Calculated properties

TaPt₃ (Pm3̄m, no. 221) was studied in rev-vdW-DF2, where its mean atomic volume equals 15.8 Å³ per atom. In experiments on TaPt3 (Pmmn), the volume is 15.39 Å³/atom (diffraction).
Ag4Sc (I4/m) was studied in optPBE-vdW, where its mean atomic volume equals 18.4 Å³ per atom. In the lab, it shows a volume of 17.58 Å³/atom (diffraction).
diindium pentatelluride (C2/m, no. 12) (under uniaxial strain of +1.5% in the [010] direction) was studied in r2SCAN+D3(BJ), where its mean atomic volume equals 35.0 Å³ per atom. Experimentally, unstrained In2Te5 (C2/c) has a volume of 35.19 Å³/atom (diffraction).
Within r2SCAN+SOC, Li₂AlIrO₄ (P2/m, no. 10) is found to have a mean atomic volume of 8.9 Å³ per atom.